- B-type Eu2O3: DFT-r2SCAN band-gap shift per unit pressure 18.9 meV/GPa, calculated band-gap deformation potential dE_g/d ln V -2.19 eV, calculated volume deformation potential of the minimum direct band gap -1.71 eV, log-log slope of magnetic moment versus volume 0.11, K 116 GPa [measured: bulk modulus 159 GPa (give or take 9, by x-ray diffraction under pressure)]
- monoclinic WNbO5 in C2/c: r²SCAN+U band-gap shift per unit pressure -3.6 meV/GPa, calculated band-gap deformation potential dE_g/d ln V 0.67 eV, log-log slope of magnetic moment versus volume 0.39, K 188 GPa
- triclinic C11H16N2O6Zn in P1: r²SCAN+rVV10 band-gap shift per unit pressure -109 meV/GPa, calculated band-gap deformation potential dE_g/d ln V 2.30 eV, calculated volume deformation potential of the minimum direct band gap 2.06 eV, K 21.1 GPa
- NaCaYH6 in P-6: DFT-r2SCAN band-gap shift per unit pressure 12.8 meV/GPa, calculated band-gap deformation potential dE_g/d ln V -0.62 eV, calculated volume deformation potential of the minimum direct band gap -0.51 eV, K 48.6 GPa
- triclinic Sn3In4O12 in P1: DFT-r2SCAN band-gap shift per unit pressure 42.9 meV/GPa, calculated band-gap deformation potential dE_g/d ln V -7.74 eV, calculated volume deformation potential of the minimum direct band gap -8.45 eV, K 180 GPa
- LaCu3S3 in P-31m: DFT-r2SCAN band-gap shift per unit pressure -10.2 meV/GPa, calculated band-gap deformation potential dE_g/d ln V 0.83 eV, calculated volume deformation potential of the minimum direct band gap -1.30 eV, K 81.2 GPa
- tetragonal Ca4GeP4 in P42/nmc: DFT-r2SCAN band-gap shift per unit pressure -32.9 meV/GPa, calculated band-gap deformation potential dE_g/d ln V 1.88 eV, calculated volume deformation potential of the minimum direct band gap 1.88 eV, K 57.2 GPa
- trigonal Ca6N3HBr2 in P-3m1: DFT-r2SCAN band-gap shift per unit pressure -8.6 meV/GPa, calculated band-gap deformation potential dE_g/d ln V 0.50 eV, calculated volume deformation potential of the minimum direct band gap 0.50 eV, K 57.5 GPa
- monoclinic Mn5CaCl12 in C2/m: r²SCAN+U+rVV10 band-gap shift per unit pressure -66.6 meV/GPa, calculated band-gap deformation potential dE_g/d ln V 1.33 eV, log-log slope of magnetic moment versus volume 0.01, K 19.9 GPa
- huanghoite-(Ce) (BaCeC2O6F): r²SCAN+U band-gap shift per unit pressure -4.4 meV/GPa, calculated band-gap deformation potential dE_g/d ln V 0.33 eV, calculated volume deformation potential of the minimum direct band gap 0.30 eV, log-log slope of magnetic moment versus volume 0.02, K 75.0 GPa
- monoclinic CrCsP2O7 in P21/c: r²SCAN+U band-gap shift per unit pressure 46.1 meV/GPa, calculated band-gap deformation potential dE_g/d ln V -3.14 eV, calculated volume deformation potential of the minimum direct band gap -3.17 eV, log-log slope of magnetic moment versus volume 0.03, K 68.0 GPa
- monoclinic VZrSr2O6 in P21/c: r²SCAN+U band-gap shift per unit pressure -12.3 meV/GPa, calculated band-gap deformation potential dE_g/d ln V 2.12 eV, log-log slope of magnetic moment versus volume 0.43, K 172 GPa
- InSnVF6 in P1: r²SCAN+U+rVV10 band-gap shift per unit pressure -45.5 meV/GPa, calculated band-gap deformation potential dE_g/d ln V 1.01 eV, calculated volume deformation potential of the minimum direct band gap 0.90 eV, log-log slope of magnetic moment versus volume 0.00, K 22.2 GPa
- monoclinic NiSiSe3 in C2/m: r²SCAN+rVV10 band-gap shift per unit pressure -53.4 meV/GPa, calculated band-gap deformation potential dE_g/d ln V 1.07 eV, calculated volume deformation potential of the minimum direct band gap 0.26 eV, K 20.1 GPa
- Al2Co3Si3O12 garnet: r²SCAN+U band-gap shift per unit pressure 7.0 meV/GPa, calculated band-gap deformation potential dE_g/d ln V -1.32 eV, calculated volume deformation potential of the minimum direct band gap -1.32 eV, log-log slope of magnetic moment versus volume 0.00, K 188 GPa
- rhombohedral Sb2Se3: r²SCAN+rVV10 band-gap shift per unit pressure -156 meV/GPa, calculated band-gap deformation potential dE_g/d ln V 4.92 eV, calculated volume deformation potential of the minimum direct band gap 4.92 eV, K 31.6 GPa [measured: Sb2Se3 (Pnma): pressure slope of the gap -140 meV/GPa, bulk modulus 32.7 GPa (powder, pressure-volume equation of state)]
- monoclinic K2Cu3ZnP3O12F in P21/m: DFT-r2SCAN band-gap shift per unit pressure -11.4 meV/GPa, calculated band-gap deformation potential dE_g/d ln V 0.50 eV, calculated volume deformation potential of the minimum direct band gap 0.48 eV, log-log slope of magnetic moment versus volume 0.00, K 43.9 GPa
- orthorhombic VAg3O4 in Pmn21: DFT-r2SCAN band-gap shift per unit pressure 16.2 meV/GPa, calculated band-gap deformation potential dE_g/d ln V -1.06 eV, calculated volume deformation potential of the minimum direct band gap -1.33 eV, K 65.4 GPa
- Ge-III: DFT-r2SCAN band-gap shift per unit pressure 60.7 meV/GPa, calculated band-gap deformation potential dE_g/d ln V -3.73 eV, calculated volume deformation potential of the minimum direct band gap -3.72 eV, K 61.4 GPa [measured: bulk modulus 76 GPa (Ge-III, st12, pressure derivative fixed at 5, compression); Ge (Fd-3m): pressure slope of the gap 48 meV/GPa]
- monoclinic C10H20O2 in P21: r²SCAN+rVV10 band-gap shift per unit pressure 258 meV/GPa, calculated band-gap deformation potential dE_g/d ln V -2.95 eV, calculated volume deformation potential of the minimum direct band gap -3.07 eV, K 11.4 GPa
- rhombohedral CrAgSe2 in R-3m: DFT-r2SCAN band-gap shift per unit pressure -19.7 meV/GPa, calculated band-gap deformation potential dE_g/d ln V 1.49 eV, calculated volume deformation potential of the minimum direct band gap -0.28 eV, log-log slope of magnetic moment versus volume 0.43, K 75.7 GPa [measured: CrAgSe2 (R3m): bulk modulus 57.8 GPa (roughly, at room temperature, from ultrasonic speeds of sound)]
- monoclinic Cr2MnK2S6 in C2/m: DFT-r2SCAN band-gap shift per unit pressure 24.2 meV/GPa, calculated band-gap deformation potential dE_g/d ln V -1.15 eV, calculated volume deformation potential of the minimum direct band gap -0.94 eV, log-log slope of magnetic moment versus volume 0.38, K 47.7 GPa
- rhombohedral Nb7TaLi8O24 in R3: DFT-r2SCAN band-gap shift per unit pressure 8.3 meV/GPa, calculated band-gap deformation potential dE_g/d ln V -0.98 eV, K 118 GPa
- orthorhombic MnZnF4 in Pnc2: r²SCAN+U band-gap shift per unit pressure -5.6 meV/GPa, calculated band-gap deformation potential dE_g/d ln V 0.52 eV, calculated volume deformation potential of the minimum direct band gap 0.69 eV, log-log slope of magnetic moment versus volume 0.04, K 93.8 GPa